PBE run on FeCoPtNi (#47), +4.5% shear deformation between [010] and [100] finished: net magnetization = 1.4 μB per atom [expt.: unstrained FeCoPtNi (alloy, Fm-3m): saturation moment per atom 1.452 μB (50 K, isothermal magnetization)]
PBE+U run on Co3TeF12 (#139) finished: net magnetization = 0.3 μB per atom
PBEsol run on Cs2LiMnF6 (Fm-3m) finished: net magnetization = 0.4 μB per atom
PBE run on Co2Cu3 (#166), (0001) in-plane biaxial strain of +1%, no out-of-plane cell relaxation finished: net magnetization = 0.6 μB per atom
PW91 run on MoCo (#187), lattice fixed to that of MoRu finished: net magnetization = 0.3 μB per atom
PW91+U run on CuRh2O4 (#227), external pressure of 3 GPa finished: net magnetization = 0.1 μB per atom
PBE run on Ni3Fe (#166), (0001) plane strained biaxially by +1.5% finished: net magnetization = 1.1 μB per atom [expt.: unstrained Ni3Fe (Pm-3m): saturation moment per atom 1.183 μB (magnetic induction)]
LDA run on VBrCl (#8), external pressure of 1.5 GPa finished: net magnetization = 0.0 μB per atom
PBE run on YCo4C (#191) finished: net magnetization = 0.5 μB per atom
HSEsol run on Fe3SO6 (#146), external pressure of 10 GPa finished: net magnetization = 0.4 μB per atom
LDA run on Fe3NiB2 (Fmm2), -2% uniaxial strain along [001] finished: net magnetization = 0.9 μB per atom
SCAN run on Co3Ni5B4 (#38), external pressure of 8 GPa finished: net magnetization = 0.4 μB per atom
r²SCAN run on TlMn3VO6 (Cm) finished: net magnetization = 0.0 μB per atom
PBEsol run on LaFeAl2O6 (Fm-3m) (remark: not the ground state) finished: net magnetization = 0.5 μB per atom
rev-vdW-DF2 run on VPt2S3Se3 (P3m1), on the lattice of SnPt2S3Se3 finished: net magnetization = 0.1 μB per atom
PBE run on Fe3Ni2 (#139) finished: net magnetization = 1.9 μB per atom [expt.: Fe0.6Ni0.4 (alloy, Fm-3m): saturation moment per atom 1.78 μB (magnetisation)]